With r2SCAN meta-GGA, we obtain for rhombohedral ordered Si₀.₅Sn₀.₅ (space group R3m) (remark: doubtful) a density of states within about 0.2 eV of the Fermi level of 0.076 states/eV per atom.

With rev-vdW-DF2, we obtain for rhombohedral GaPbTe (space group R3̄m) (-0.5% biaxial strain parallel to (0001)) a density of states within about 0.2 eV of the Fermi level of 0.527 states/eV per atom, an energy relative to the unstrained cell of 0.303 meV/atom and a mean in-plane stress, positive in tension of -0.322 GPa.

With TPSS, we obtain for tetragonal LaMn₂Ge₂ (space group I4/mmm) a density of states within about 0.2 eV of the Fermi level of 0.644 states/eV per atom, a spin polarisation near the Fermi level of -40.03 % and a largest spin moment on one atom of 2.287 μB. In the lab, it shows an ordered moment of 3 μB (for Mn, 2 K, neutron diffraction).

Calculations on rhombohedral Fe₂Co₄PbSi (space group R3̄m) (+0.5% biaxial strain parallel to (0001)) with DFT (PBEsol) yield a density of states within about 0.2 eV of the Fermi level of 0.659 states/eV per atom, a spin polarisation near the Fermi level of -28.50 % and a largest spin moment on one atom of 2.743 μB.

With DFT (PBEsol), we obtain for rhombohedral CeZr (space group R3̄m) (+0.5% biaxial strain parallel to (0001)) a density of states within about 0.2 eV of the Fermi level of 2.422 states/eV per atom, a mean Fermi velocity of 2.686 10⁵ m/s, an energy relative to the unstrained cell of 0.301 meV/atom and a mean in-plane stress, positive in tension of 0.577 GPa.

With DFT (PBE), we obtain for Ta2NbW2C5 (space group R-3m) (at 10 GPa) a density of states within about 0.2 eV of the Fermi level of 0.313 states/eV per atom.

Calculations on rock-salt tin antimonide (space group Fm3̄m) with DFT (PBE) (remark: doubtful) yield a density of states within about 0.2 eV of the Fermi level of 0.497 states/eV per atom.

Calculations on cubic Zr₃Mg (space group Pm3̄n) with DFT-LDA (remark: doubtful) yield a density of states within about 0.2 eV of the Fermi level of 1.014 states/eV per atom.

With revPBE, we obtain for trigonal NbMoN₂ (space group P3̄m1) (+3% biaxial strain parallel to (0001)) a density of states within about 0.2 eV of the Fermi level of 0.491 states/eV per atom.

With r2SCAN meta-GGA, we obtain for hexagonal molybdenum mononitride (MoN) (space group P6₃mc) (starting from the wurtzite structure) a density of states within about 0.2 eV of the Fermi level of 0.601 states/eV per atom and a mean Fermi velocity of 3.538 10⁵ m/s.

With GFN1-xTB (tight binding), we obtain for trigonal Ge₅Si₂C (space group P3m1) (+1% biaxial (0001) strain at constant perpendicular cell length) a density of states within about 0.2 eV of the Fermi level of 0.169 states/eV per atom, an energy relative to the unstrained cell of 2.931 meV/atom and a mean in-plane stress, positive in tension of 2.124 GPa.

With TPSS, we obtain for monoclinic Cr₂HfTiN₄ (space group P2/m) (remark: doubtful) a density of states within about 0.2 eV of the Fermi level of 0.244 states/eV per atom, a spin polarisation near the Fermi level of -78.31 % and a largest spin moment on one atom of 2.336 μB.